Q: What does PBE0@PBE give for zirconium(IV) iodide (P-43m) (+2% equibiaxial strain in (001), other strain components zero)?
A: The theoretical smallest direct gap is 4.690 eV.

Q: What does rev-vdW-DF2 give for Zn2Cd2SeTe3 (R3m)?
A: The volume is 31.1 Å³/atom.

Task: estimate the r²SCAN result for K2S5Si3Sr8 (Fmm2).
Answer: longest distance from Sr to its first shell of neighbours 3.204 Å

Task: estimate the GGA-PBEsol result for L12 Ag3Mg (+1.5% biaxial strain parallel to (001)).
Answer: lowest optical phonon at the zone centre (negative if imaginary) 100.6 cm⁻¹

Q: What does MACE-MPA-0 (machine-learned potential) give for TaW2 (Fmmm) (+2.4% biaxial strain in the (001) plane, other dimensions held)?
A: The lowest optical phonon at the zone centre (negative if imaginary) is 106.2 cm⁻¹.

Q: What does GGA-PBEsol give for manganous chloride (C2/m)?
A: The theoretical band gap is 1.73 eV.

Q: What does GGA-PBE give for AlCu (P-6m2) (-1% uniaxial strain along [1-100])?
A: The density of states within about 0.2 eV of the Fermi level is 0.244 states/eV per atom, the mean Fermi velocity is 8.290 10⁵ m/s, the energy relative to the unstrained cell is 0.658 meV/atom and the uniaxial stress, positive in tension is -1.052 GPa.

Task: estimate the GGA-PBEsol result for SnSiO4 (P2).
Answer: shortest distance from Si to its first shell of neighbours 1.627 Å and longest distance from Si to its first shell of neighbours 1.653 Å

Task: estimate the PBE+U result for Cs4NiO3 (P-1).
Answer: theoretical gap between filled and empty bands at the mesh's k-points, which can be wider than the band gap (0 if under 0.1 eV) 1.63 eV

Task: estimate the HSE06@PBE result for GaInN2 (R-3m).
Answer: theoretical smallest direct gap 1.355 eV
As measured, In0.5Ga0.5N (alloy, wurtzite, P63mc) has a band gap of 1.75 eV (film, 295 K, optical absorption).

Task: estimate the SevenNet-0 (machine-learned potential) result for Al2S2Te (I41md).
Answer: bulk modulus 20 GPa

Task: estimate the MACE-MPA-0 (machine-learned potential) result for Cu3Fe5 (I4/mmm).
Answer: volume 12.0 Å³/atom

Task: estimate the Vashishta (force field) result for high tridymite (silicon(IV) oxide) (-0.8% axial strain in the [0001] direction).
Answer: lowest optical phonon at the zone centre (negative if imaginary) -161.1 cm⁻¹

Q: What does LDA+SOC give for L12 LaPd3?
A: The mean Fermi velocity is 7.387 10⁵ m/s.

Task: estimate the MACE-MPA-0 (machine-learned potential) result for CoRh7Ru6 (P3m1) (+2% biaxial strain parallel to (0001)).
Answer: energy relative to the unstrained cell 20.44 meV/atom and mean in-plane stress, positive in tension 11.22 GPa

Task: estimate the r²SCAN result for Al2LaLuO6 (P-3m1) (+0.75% biaxial strain parallel to (11-20)).
Answer: volume 12.4 Å³/atom

Task: estimate the GGA-PBE result for Cd3S5Zn2 (R3m) (+2% axial strain in the [11-20] direction).
Answer: volume 23.8 Å³/atom

Q: What does GGA-PBEsol give for GaIn2P2Sb (I4mm) (remark: doubtful)?
A: The density of states within about 0.2 eV of the Fermi level is 0.545 states/eV per atom.

Task: estimate the r²SCAN result for Ge2STe (P4/mmm).
Answer: energy of formation 0.03 eV/atom

Task: estimate the GGA-PBEsol result for Al2AsSb (P-4m2).
Answer: mean electron mass 0.13 m_e

Q: What does PBE0 give for h-magnesium monoxide?
A: The theoretical band gap is 5.73 eV.
In experiments on MgO (rock-salt, Fm-3m), the band gap is 7.8 eV (approximate).

Q: What does GGA-PBEsol give for AgPtW2 (Pmm2)?
A: The density of states within about 0.2 eV of the Fermi level is 0.514 states/eV per atom and the mean Fermi velocity is 4.170 10⁵ m/s.

Task: estimate the GGA-PBEsol result for HgSe2Zn (P3m1).
Answer: energy of formation -0.40 eV/atom

Task: estimate the PET-OMat-S (machine-learned potential) result for O4TiW (Cmmm) (-1% biaxial strain parallel to (010)) (remark: doubtful: it relaxed to a cell whose proportions differ from the given one's by over 8%).
Answer: volume 11.4 Å³/atom